First-principles data

- diindium pentatelluride (I4/m): DFT (PBEsol) CBM effective mass 0.30 m_0
- Hf3Ti2NbN6 (Amm2), uniaxial [100] strain of +4.5%: DFT (PBEsol) D(E) averaged from about 0.4 eV below to about 0.4 eV above E_F 0.395 states/eV per atom, ΔE vs. the undeformed cell 34.31 meV/atom, uniaxial stress σ (positive in tension) 21.57 GPa
- platinum(IV) sulfide (P-3m1): PBE+D3(BJ) mean atomic volume 17.3 Å³ per atom [expt.: volume 18.26 Å³/atom (diffraction)]
- Rb6MnO4 (P6_3mc): r2SCAN meta-GGA (remark: not the ground state) highest spin moment of any atom 3.677 μ_B